How well do first-principles methods describe Cu2Te2O5Cl2 (P-4)?

Volume
- expt.: 16.68 Å³/atom (diffraction)
- calculated, r²SCAN+U: 17.06 Å³/atom
- calculated, r²SCAN: 17.02 Å³/atom